Calculated properties

crystal & symmetry & case & experimental value & functional & remark & result \\
\hline
Rh3AsP & I212121 & - & - & HSE06 & - & K0 223 GPa \\
RuRh2Zn intermetallic & P4/mmm, no. 123 & - & - & MACE-MPA-0 (machine-learned potential) & - & isotropic shear modulus μ (Hill approximation) 105.0 GPa; Young's modulus (Voigt–Reuss–Hill average) 271.6 GPa; single-crystal elastic constant C11 406.5 GPa; single-crystal elastic constant C12 101.5 GPa; single-crystal elastic constant C13 171.5 GPa; single-crystal elastic constant C33 277.8 GPa \\
mercury tin fluoride (HgSnF6) & R-3, no. 148 & - & - & AM05 & - & ΔEf -2.21 eV/atom \\
lead cadmium sulfide (PbCdS2) & P3m1, no. 156 & fixed PbCdSe2 cell & - & HSE06 & - & theoretical Eg (direct) 1.914 eV \\
BaB2SnO6 & R-3 & - & static permittivity = 8.5 (dolomite type, ceramic, at 1 MHz) & r2SCAN & - & static dielectric constant κ 10.1 \\
Nb2MoNi & P4/mmm & - & - & PBEsol & - & density of states within about 0.2 eV of the Fermi energy 0.964 states/eV per atom; Fermi-surface average of vF 3.198 10⁵ m/s; isotropic shear modulus μ (Hill approximation) 63.26 GPa; Young's modulus (Voigt–Reuss–Hill average) 172.9 GPa; single-crystal elastic constant C11 343.1 GPa; single-crystal elastic constant C12 175.0 GPa \\
MoCu3 intermetallic & P6_3/mmc, no. 194 & fixed MoIr3 cell & - & AM05 & - & theoretical bandgap 0.00 eV \\
Zr5CN4 & P-6m2, no. 187 & - & - & HSE06 & - & theoretical bandgap 0.00 eV \\
YZr2Al intermetallic & P4/mmm, no. 123 & - & - & PBEsol & - & ΔEf -0.20 eV/atom \\
ordered Ge0.5SiSn0.5C & P3m1, no. 156 & - & - & PET-MAD-S 1.6 (machine-learned potential) & - & K0 125 GPa \\
LiSr2PO & P4/mmm, no. 123 & - & - & PBEsol+D3(BJ) & - & softest optical mode frequency at q = 0 (negative if unstable) 71.34 cm-1 \\
CuAgHgSnS4 & I-4, no. 82 & (001) in-plane biaxial strain of +0.75% & - & r2SCAN & - & V/N 23.0 Å³/atom \\
wurtzite BeSe & - & - & - & PET-OMAD-S (machine-learned potential) & - & orientation-averaged phonon thermal conductivity at room temperature 91.67 W m-1 K-1; in-plane (⊥ c) lattice thermal conductivity at room temperature 92.42 W m-1 K-1; c-axis phonon thermal conductivity κph at room temperature 90.16 W m-1 K-1; lattice thermal conductivity (κxx + κyy + κzz)/3 at room temperature with one isotope per element 207.2 W m-1 K-1 \\
Mg2AuN & R3m & - & - & PBEsol & - & density of states within about 0.2 eV of the Fermi energy 0.152 states/eV per atom; Fermi-surface average of vF 6.917 10⁵ m/s; isotropic shear modulus μ (Hill approximation) 39.20 GPa; Young's modulus (Voigt–Reuss–Hill average) 103.7 GPa; single-crystal elastic constant C11 162.2 GPa; single-crystal elastic constant C12 70.85 GPa \\
Rb2PoI6 & I4/m, no. 87 & - & - & LAK & - & theoretical Eg (direct) 2.167 eV \\
ScGa2N3 & Imm2 & - & - & PBEsol & doubtful & hole eff. mass (directional harmonic avg.) 1.958 m0 \\
SrPt5 & P6/mmm & -1.2% biaxial strain in the (10-10) plane & unstrained SrPt5 (P6/mmm): volume = 18.35 Å³/atom (diffraction) & PBEsol & - & V/N 18.1 Å³/atom \\
magnesium aluminum telluride (MgAl2Te4) & R-3m, no. 166 & - & - & BEEF-vdW & - & hole eff. mass (directional harmonic avg.) 1.042 m0; isotropic shear modulus μ (Hill approximation) 6.57 GPa; Young's modulus (Voigt–Reuss–Hill average) 17.56 GPa; single-crystal elastic constant C11 59.25 GPa; single-crystal elastic constant C12 21.61 GPa \\
lithium cadmium iodide (Li2CdI4) & C2/m, no. 12 & - & - & PET-OMat-S (machine-learned potential) & - & ΔEf -1.04 eV/atom \\
TaPt3Zn2 intermetallic & P4/mmm, no. 123 & - & - & PET-OMat-S (machine-learned potential) & - & single-crystal elastic constant C44 89.63 GPa; Poisson's ratio from the Hill-averaged bulk and shear moduli 0.331; polycrystalline longitudinal elastic wave velocity vl 4.101 km s⁻¹; polycrystalline transverse sound velocity 2.062 km s⁻¹; elastic Debye temperature θD 277.5 K \\
Na3Au3H4F2 & Cm, no. 8 & - & - & PBEsol & - & first-shell ⟨d⟩ at the Na site 2.283 Å \\
ScInZn2Rh2O8 & C2/m & - & - & AM05 & - & effective mass of electrons 0.55 m0 \\
HgInPTe & R3m, no. 160 & - & - & WC & - & density of states within about 0.2 eV of the Fermi energy 0.039 states/eV per atom \\
AgAlSTe & I2_12_12_1, no. 24 & - & - & LDA & doubtful: it includes the strain energy of another functional's geometry & ΔEf -0.54 eV/atom \\